GW (G0W0@PBE) gives Fe1 I1 P1 (Pmn2$_{1}$) (+2% uniaxial strain along [010], other dimensions held) a calculated band gap of 0.61 eV.
GW (G0W0@PBE) gives Mg1 O2 Sn1 (I4mm) a calculated band gap of 3.14 eV.
PBEsol0 gives InGa4YN6 (P3m1) a calculated band gap of 2.53 eV.
HSE06@PBE gives S1 Se1 W1 (Cm) (+1.6% biaxial strain in the (100) plane) a calculated band gap of 1.17 eV. Experimentally, S1 Se1 W1 (P3m1) has an optical gap of 1.9 eV (film, 1 layer, 0 K, photoluminescence).
PBE0 predicts that Hf2Se3Te (P21/m) has a calculated band gap of 0.00 eV.
DFT-LDA gives ordered CdS$_{0.25}$Se$_{0.75}$ (Pmm2) (at 2 GPa) a calculated band gap of 0.00 eV.
HSE06@PBE predicts that matlockite-type BaFI (P4/nmm) has a calculated band gap of 5.00 eV.
optB88-vdW gives Cu3 Ge1 Te1 (Pmmm) a calculated band gap of 0.00 eV.
DFT (PBE) predicts that Au1 Ni1 Si4 (P4/mmm) (at 3 GPa) has a calculated band gap of 0.00 eV.
rev-vdW-DF2 gives Pt1 Te1 (R$\bar{3}$m) (+1% biaxial strain in the (0001) plane) a calculated band gap of 0.00 eV. In the lab, unstrained Pt1 Te1 (R-3m) shows a band gap of 0 eV (a metal, no gap).
DFT (PBEsol) predicts that ordered Sn$_{0.125}$Si$_{0.875}$C (Cm) (-0.5% biaxial strain in the (001) plane) has a calculated band gap of 0.82 eV.
DFT (PBE) predicts that Bi2 O6 Zn1 (P4$_{2}$/mnm) has a calculated band gap of 0.00 eV. As measured, Bi2 O6 Zn1 (P42/mnm) has an optical gap of 1.53 eV (diffuse reflectance).